Within HSE06 hybrid DFT, AuScZnZr (space group P4mm) is found to have a calculated bandgap of 0.00 eV.
Within HSE06 hybrid DFT, Ba2GeO6Zr (space group Fm-3m) is found to have a calculated bandgap of 5.70 eV.
Within PBE0, lanthanum scandium oxide (space group P-6m2) (on the lattice of LaYO3) is found to have a calculated bandgap of 3.63 eV. As measured, unstrained LaScO3 (Pnma) has a band gap of 6.0 eV (onset of optical conductivity).
ordered Si0.5Ge0.5 (space group P63/mmc) was studied in rSCAN, where its calculated bandgap equals 0.00 eV. In the lab, Si0.5Ge0.5 (alloy, amorphous) shows an optical gap of 1.45 eV (film, hydrogenated a-Si,Ge:H, about 50 at.% Ge, glow discharge, Tauc plot).
Within HSE06 hybrid DFT, Hf2Nb7 (space group C2/m) is found to have a calculated bandgap of 0.00 eV.
Within M06-2X, AlB2N3 (space group P3m1) (+0.5% uniaxial strain along [11-20]) is found to have a calculated bandgap of 7.26 eV.
In4AlAs5 (space group I-4) was studied in GW (G0W0 from HSE06), where its calculated bandgap equals 0.94 eV.
Li2SSe2Si (space group Cmc21) was studied in PBEsol+D3, where its calculated bandgap equals 2.25 eV.